rubidium iron tetrafluoride (Pmmn) by r2SCAN+U => total magnetic moment per atom 0.00 Bohr magnetons per atom
BaRh5P3 (Cmcm), (113)-oriented surface by r2SCAN => surface energy per unit area 1.33 J m⁻²
Sr2NiNbO6 (I4/m), (100) surface by r2SCAN => vacuum work function 5.63 eV
juangodoyite Na2Cu(CO3)2 by r2SCAN => calculated VBM–CBM gap 1.53 eV
CdGaSbTe (R3m) by r2SCAN => shear modulus G 23 GPa, Young's modulus 58 GPa
calcium monoaluminate-II, (10-1)-oriented surface by r2SCAN (remark: perhaps lowered by a distortion) => surface energy per unit area 1.31 J m⁻²
A15 Ti3Ir (Pm-3n), (310) surface by PBEsol => vacuum work function 3.82 eV
Ba3WN3 (P63/m) by r2SCAN => atomic volume 24.6 Å³/atom
Zr2Mo2C3 (R-3m), (10-17) surface by r2SCAN => vacuum work function 3.78 eV
KCu2S3 (Cmcm), (111)-oriented surface by r2SCAN => surface energy per unit area 0.33 J m⁻²
Al4SiC4 (Pnma), compare: mixture by LDA against the same mixture relaxed again => formation energy with respect to competing phases (LDA) 29 meV per atom
As2TeSe2 (Pmn21) by r2SCAN => atomic volume 32.4 Å³/atom
Hf2VC3 (Immm) by r2SCAN => bulk modulus 258 GPa
Th3P4-type La3Te4 by r2SCAN, quasi-harmonic to first order => mean linear thermal expansion coefficient at 300 K from r2SCAN 17.7 ppm/°C, r2SCAN-calculated mean Grüneisen constant at 300 K 2.17, thermal pressure coefficient αK_T at 300 K calculated with r²SCAN 2.74 MPa/K [experimental value: Grüneisen parameter = 1.76 (295 K, experimental thermodynamic value from Delaire et al. 2009)]
Gd3NCl6 (P-1) by r2SCAN+rVV10 (remark: the magnetic order is undecided) => maximum on-site magnetic moment 6.85 μ_B, J_s 0.00 T, energy of the lowest non-ferromagnetic order relative to the ferromagnetic state -2 meV per magnetic atom
Mn3Co3Ga2 (Pmmm) by r2SCAN => atomic volume 12.8 Å³/atom